Calculations on AuRhF6 (C2/m) with r2SCAN+rVV10 yield a Bader volume averaged over Au sites of 16.8 Å³, a Bader volume averaged over Rh sites of 11.0 Å³ and a Bader volume averaged over F sites of 12.3 Å³.

Calculations on rhombohedral BaF6Sc (#166) with HSE yield a calculated E_g (one spin channel) of 9.82 eV.

With r²SCAN, we obtain for orthorhombic BaNiSi3 (#63) a L* of 76, a CIELAB a* of 4, a CIE 1976 b* coordinate of 0.00 and a colour coordinate C* (CIELAB) of 4.

Calculations on tetragonal Cl2Mn3O8Sr4 (#139) with r2SCAN+U yield a bulk modulus K of 75 GPa.

Calculations on monoclinic K2Pt(H2O2)(CN)4 (#15) with r2SCAN + spin-orbit coupling yield a valence-band spin splitting of 0.00 meV, a VB spin-splitting coefficient α of 0.00 eV Å, a conduction-band spin splitting of 0.00 meV and a CB spin-splitting coefficient α of 0.00 eV Å.

With r2SCAN+U+rVV10, we obtain for FeSO4·4H2O (P21/c) a main component V_zz of the EFG tensor at Fe of 20.3 ×10²¹ V/m², an asymmetry parameter of the electric field gradient at Fe of 0.25, a main component V_zz of the EFG tensor at S of -0.95 ×10²¹ V/m², an asymmetry parameter of the electric field gradient at S of 0.92, a magnitude of C_Q(S) of 1.59 MHz and a highest zero-field quadrupole resonance frequency of the S nuclei of 0.901 MHz.

With r²SCAN, we obtain for monoclinic Ca3Ce2N6Np (#12) a mean atomic volume of 15.6 Å³/atom.

Calculations on rhombohedral Rh7Sn2Sr3 (#166) with r²SCAN yield a main component V_zz of the EFG tensor at Sn of -21.1 ×10²¹ V/m² and an asymmetry parameter of the electric field gradient at Sn of 0.00.

Calculations on triclinic NaNpO8Te2 (#2) with r²SCAN yield a main component V_zz of the EFG tensor at Te of -49.9 ×10²¹ V/m² and an asymmetry parameter of the electric field gradient at Te of 0.49.

With r²SCAN, we obtain for tetragonal Al2NiPt9 (#123) a mean atomic volume of 14.6 Å³/atom.

With r²SCAN, we obtain for tetragonal Ru5TaV4 (#123) an unscreened plasma frequency of 4.19 eV, a Fermi velocity v_F (rms) of 3.20 ×10⁵ m/s, an electrical resistivity times electron MFP of 10.4 ×10⁻¹⁶ Ω m², a min. plasma freq. of 2.51 eV, a maximum Drude plasma frequency of 4.81 eV and a figure of merit ρλ along the optimal transport axis of 7.99 ×10⁻¹⁶ Ω m².

Calculations on orthorhombic Br2Cl2PtTl2 (#25) with r2SCAN+rVV10 shifted to the HSE06 gap yield a n (E ∥ a, λ = 589 nm) of 2.04, a n_b(589 nm) of 2.17 and an index of refraction for c-polarized light (589 nm) of 2.17.

Calculations on monoclinic Cl8H2NaTc (#12) with r2SCAN+rVV10 yield a net spin moment of 0.17 μB/atom.

Calculations on orthorhombic ClFPb (#62) with r²SCAN yield a first-neighbor distance r(Pb–F) of 2.41 angstrom and a first-neighbor distance r(Pb–Cl) of 2.99 angstrom.

With r2SCAN+U, we obtain for ZnNiMnF6 (P-31c) a conduction-band effective mass of 0.49 mₑ.

Calculations on orthorhombic CoLaNi (#74) with r²SCAN yield an E_form of -0.10 eV per atom.

With r2SCAN+rVV10, we obtain for C16H20CoN14S2 (P-1) a ΔE_hull of 216 meV atom⁻¹, a cohesive energy per atom of 4.70 eV per atom and a theoretical density of 1.64 g cm⁻³.

Calculations on cubic MoNb6Rh (#200) with r²SCAN yield an unscreened plasma frequency of 3.93 eV, a Fermi velocity v_F (rms) of 3.61 ×10⁵ m/s and an electrical resistivity times electron MFP of 12.3 ×10⁻¹⁶ Ω m².

With r²SCAN, we obtain for NaLuO2 (R-3m) a Lu 5d orbital occupancy per atom of 1.3, a centre of gravity of the occupied Lu 5d states with respect to the top of the valence band of -2.43 eV, a Lu 4f orbital occupancy per atom of 14, a centre of gravity of the occupied Lu 4f states with respect to the top of the valence band of -1.67 eV, an O 2p orbital occupancy per atom of 5.0 and a centre of gravity of the occupied O 2p states with respect to the top of the valence band of -1.86 eV.

Calculations on triclinic AsCuO5Ru (#2) with r²SCAN yield an As 4p orbital occupancy per atom of 1.2, a centre of gravity of the occupied As 4p states with respect to the top of the valence band of -7.45 eV, an O 2p orbital occupancy per atom of 4.9 and a centre of gravity of the occupied O 2p states with respect to the top of the valence band of -5.33 eV.

Calculations on orthorhombic Ba3InSr (#51) with r²SCAN yield an E_form of -0.25 eV per atom.

With HSE, we obtain for orthorhombic CuGeIrS4 (#74) a calculated lowest direct bandgap of 1.42 eV, a calculated band-gap energy (incl. SOC) of 1.38 eV and a calculated lowest direct energy gap with spin–orbit effects of 1.43 eV.

With r²SCAN, we obtain for orthorhombic Au8Ba3 (#71) a width of the energy range where the principal components of Re ε differ in sign of 0.00 eV and a mean interband ε″ (800–2500 nm) of 27.

Calculations on monoclinic Ca2O6PtRh (#12) with r²SCAN yield a pressure derivative of the band gap of -2.0 meV/GPa, a calculated dE_g/d ln V of 0.35 eV, a calculated dE_g^dir/d ln V of 0.48 eV, a d ln M/d ln V of 0.27 and a bulk modulus −V(∂P/∂V) of 171 GPa.

With r2SCAN+rVV10, we obtain for monoclinic S2TeZr (#11) a main component V_zz of the EFG tensor at Zr of 1.90 ×10²¹ V/m², an asymmetry parameter of the electric field gradient at Zr of 0.36, a magnitude of C_Q(Zr) of 8.10 MHz, a highest zero-field quadrupole resonance frequency of the Zr nuclei of 2.37 MHz, a main component V_zz of the EFG tensor at Te of 89.1 ×10²¹ V/m² and an asymmetry parameter of the electric field gradient at Te of 0.02.

With r²SCAN, we obtain for tetragonal BaCu2S2 (#139) a bulk modulus K of 73 GPa.

With r²SCAN, we obtain for cubic AlMg6S8 (#225) a bare Drude plasma energy of 1.95 eV, a lowest plasmon frequency of 1.26 eV, a transparency window width above the plasmon energy of 4.17 eV, a solar-weighted absorptance of an optically thick sample of 79 %, a luminous transmittance T_lum for a 10 nm thin film of 95 % and a mean interband ε″ (800–2500 nm) of 3.3.

With r²SCAN, we obtain for orthorhombic AgSr (#62) an imaginary dielectric function ε_2 (interband only) at 3 eV of 3.4 and an imaginary dielectric function ε_2 (interband only) at 5 eV of 2.5.

Calculations on triclinic Br6CsK2Ti (#1) with r2SCAN+U+rVV10 yield a first-neighbor distance r(Ti–Br) of 2.60 angstrom, a first-neighbor distance r(K–Br) of 3.18 angstrom and a first-neighbor distance r(Cs–Br) of 3.42 angstrom.

Measurements on K2Co(SeO4)2·2H2O (P-1) find a volume of 12.52 Å³/atom (diffraction). Calculations on triclinic K2Co(SeO4)2·2H2O (#2) with r2SCAN+U yield a mean atomic volume of 12.5 Å³/atom.

With r2SCAN+rVV10, we obtain for triclinic C12H10O16Tb2 (#2) a stiffness coefficient c24 of 31.0 GPa, a stiffness coefficient c25 of -1.6 GPa, a stiffness coefficient c26 of 20.3 GPa, a stiffness coefficient c34 of -8.5 GPa, a stiffness coefficient c35 of -18.3 GPa and a stiffness coefficient c36 of 7.5 GPa.

Calculations on triclinic InPS4 (#2) with r2SCAN+rVV10 yield a pressure derivative of the band gap of -99.1 meV/GPa, a calculated dE_g/d ln V of 1.68 eV, a calculated dE_g^dir/d ln V of 0.73 eV and a bulk modulus −V(∂P/∂V) of 17.0 GPa.